DFT results

Zn4Au3RhLa2 (P-4m2), neutral Au vacancy (5-fold site), 30-atom supercell
functional: HISS
DOS within ~0.4 eV of EF: 0.453 states/eV per atom

Hf2Zr2CN (Cmmm), (100) surface, 11.3 Å film
functional: PET-OMat-S (machine-learned potential)
E_surf: 1.7 J/m^2

ordered Zr0.2Ti0.8Fe(1 1 0) surface (P4/mmm), thickness t = 6.3 Å
functional: r²SCAN
remark: doubtful
DOS within ~0.2 eV of EF: 0.835 states/eV per atom
near-EF spin polarization: -28.99 %
highest spin moment of any atom: 2.423 μ_B

InAlSe2 (P-1), (010) surface, 10.1 Å film
functional: HSE
calculated minimum direct energy gap: 2.053 eV

Al4Ni3Ru(1 1 0) surface (P4/mmm), thickness t = 6.2 Å
functional: PET-OMat-S (machine-learned potential)
E_surf: 1.7 J/m^2

GaAlBe2Si2N6 (P1)
functional: SCAN
remark: doubtful: it includes the strain energy of another functional's geometry
formation energy from the elements: -1.2 eV atom⁻¹

davemaoite (calcium metasilicate) (Pm-3m), Sb-for-Ca substitution, 1-in-8 replacement
functional: HSE
remark: doubtful: the cell's symmetry or starting geometry may have kept it from a lower structure
calculated largest spacing between adjacent energy levels near the Fermi level: 4.840 eV
calculated occupied-unoccupied gap: 0.475 eV

BiSc4S2 (P21/m)
functional: mBEEF
DOS within ~0.4 eV of EF: 0.533 states/eV per atom

Ag2Ca3(1 0 0) surface (P4/mbm), thickness t = 16.0 Å
functional: HSE12s+SOC
remark: doubtful
DOS within ~0.2 eV of EF: 0.600 states/eV per atom

MoTa2Zr2C5 (Imm2)
functional: PET-OMat-S (machine-learned potential)
lowest zone-centre optic mode frequency (negative when imaginary): 65.04 1/cm

AgNa2Cl3(1 0 0) surface (I4/mmm), thickness t = 7.8 Å
functional: HSE
CBM depth below vacuum: 2.4 eV

zirconium germanate (I41/amd)
functional: HSE
unit cell dimension a: 6.701 Å
cell length c: 6.257 Å
density: 5.386 g/cm^3
nearest-neighbor distance averaged over all atoms: 1.804 Å
minimum interatomic distance: 1.740 Å
experiment: a = 6.694, c = 6.265 Å (powder, X-ray diffraction)